crystal & symmetry & system & method & remark & result & observed \\
\hline
orthorhombic RuB₂ & - & - & LDA & - & volume per atom 8.8 Å^3/atom & volume 8.97 Å³/atom (diffraction) \\
MgBe₂Sb₂ & P3̄m1 & - & HSE06 & doubtful: it includes the strain energy of another functional's geometry & formation energy per atom -0.04 eV per atom & - \\
ordered In₀.₈Ga₀.₂As & Imm2 & [100] axis strained uniaxially by -3% & r2SCAN & - & volume per atom 26.9 Å^3/atom & - \\
LiLuSiCO₆ & R3 & - & r²SCAN+D3(BJ)-ATM & - & direction-averaged optical dielectric constant 2.990; polarization-averaged long-wavelength refractive index 1.729; signed birefringence (nε − nω) -0.133 & - \\
CsSiH3 & P21/m & - & SCAN+rVV10 & - & calculated energy band gap 2.11 eV & - \\
ordered MgTe₀.₂₅Se₀.₇₅ & Pm3̄m & +2% (111) biaxial strain & r2SCAN & - & calculated energy band gap 1.62 eV & - \\
Sr2CuRuFe2Si4 & C222 & - & HSE06 & - & calculated energy band gap 0.00 eV & - \\
HfSn₂GeO₈ & Cmm2 & - & HSE06 & - & calculated energy band gap 3.69 eV & - \\
NaRa₂O₆Br & Fm3̄m & - & HSE06 & - & CBM effective mass 0.47 m_0 & - \\
Ru2Ge3 & P-4c2 & at 12 GPa & HSE06 & - & cell length a 5.612 Å; unit-cell parameter c 9.029 Å; density 9.811 g/cc; mean nearest-neighbor separation 2.355 Å; min. Ge–1NN distance 2.331 Å; longest Ge–neighbour distance in the first coordination sphere 2.565 Å & Ru2Ge3 (orthorhombic, Pbcn) at ambient pressure: density 9.23 g/cm³; Ru2Ge3 (tetragonal Ru2Si3 type, P-4c2) at ambient pressure: a = 5.709 Å (x-ray diffraction) \\
BaNi & P6₃/mmc & - & r2SCAN & without LO-TO splitting & ω_max(Γ) 265 cm-1 & - \\
FrNa2AsS4 & I-42m & - & PET-MAD-S 1.6 (machine-learned potential) & without LO-TO splitting & ω_max(Γ) 390 cm-1 & - \\
ordered In₀.₇₅Al₀.₂₅As & P3m1 & - & PBEsol & without LO-TO splitting & ω_max(Γ) 344 cm-1 & - \\
Zr₃Hf₂AlC₂ & P3m1 & constrained to the Zr₃Ta₂AlC₂ lattice & PBEsol & - & electrical resistivity at 300 K 35.8 micro-ohm cm & - \\
SrIr₂In₂ & I4/mmm & - & PBEsol & - & bulk modulus K 109 GPa & - \\
Ga₂NSb & Pmc2₁ & [100] axis strained uniaxially by -2.4% & r²SCAN+SOC & - & density of states N(E) averaged over approximately EF ± 0.2 eV 0.199 states/eV per atom & - \\
V2Pd2C & R-3m & - & PBEsol & - & in-plane ρλ product 5.672 10⁻¹⁶ Ω m²; ρ0λ along c 16.38 10⁻¹⁶ Ω m²; Poisson's ratio (Voigt–Reuss–Hill average) 0.329; speed of sound (longitudinal, polycrystalline) 6.028 km s⁻¹; speed of sound (shear waves, polycrystal) 3.045 km s⁻¹; θD^el 442.7 K & - \\
PbTe & P6₃/mmc & -2.4% (112̄0) biaxial strain & GFN1-xTB (tight binding) & without LO-TO splitting & ω_max(Γ) 164 cm-1 & unstrained PbTe (Fm-3m): highest zone-centre phonon 31.69 cm⁻¹ (300 K, zone-centre TO phonon) \\
Mg₃Y₆Al₂In & Immm & under +4.5% shear between [010] and [001] & PET-OMAD-S (machine-learned potential) & - & lowest q = 0 optical phonon frequency ν_opt (minus sign if imaginary) 43.65 cm-1 & - \\
SrHfO3 & R-3 & on the lattice of CaHfO3 & HSE06 & - & calculated energy band gap 6.40 eV & unstrained SrHfO3 (cubic perovskite, Pm-3m): band gap 6.1 eV \\
AgInS₂O₈ & C2/m & - & HSE06 & - & volume per atom 14.5 Å^3/atom & - \\
WRh3Al4 & Pmmm & - & SevenNet-l3i5 (machine-learned potential) & - & volume per atom 14.0 Å^3/atom & - \\
La₄Te₂Se₂HF₃ & Cm & - & r2SCAN & - & formation energy per atom -2.80 eV per atom & - \\
Mg₆PtAg & I4/mmm & - & PBEsol & - & bulk modulus K 55 GPa & - \\